With HSE06, we obtain for Sr4KB3N6 (Im-3m, cubic) a calculated E_gap of 2.88 eV. With HSE06, we obtain for AuTlS (Pnma, orthorhombic) a calculated E_gap of 0.78 eV. With PBE, we obtain for FeGd2LiO6 (P21/c, monoclinic) a calculated E_gap of 0.99 eV. Calculations on strontium fluoride (Pnma, orthorhombic) with G0W0 with spin-orbit coupling yield a calculated E_gap of 11.32 eV. Calculations on Sm3CaC (R3m, rhombohedral) with r2SCAN (remark: 4f levels left out) yield a calculated E_gap of 0.00 eV. Calculations on TmLiS2 (R-3m, rhombohedral) with HSE06 (remark: 4f levels left out) yield a calculated E_gap of 2.94 eV. With HSE06, we obtain for Ni2KGeP (Pnma, orthorhombic) a calculated E_gap of 0.00 eV. Calculations on Ag3SbTe3 (R3c, rhombohedral) with HSE06 yield a calculated E_gap of 1.00 eV. In the lab, Ag2HgI4 (I-4) shows a band gap of 2.45 eV (nanostructure, diffuse reflectance). With r2SCAN+D4, we obtain for Ag2HgI4 (I-4) a calculated E_gap of 1.59 eV. With r2SCAN, we obtain for CrK3Se4 (Fmm2, orthorhombic) a calculated E_gap of 0.00 eV. Calculations on Au5S2Br (Cmme, orthorhombic) with r2SCAN+rVV10 yield a calculated E_gap of 1.89 eV. Calculations on potassium tin tribromide (R3c, rhombohedral) with HSE06 yield a calculated E_gap of 2.70 eV.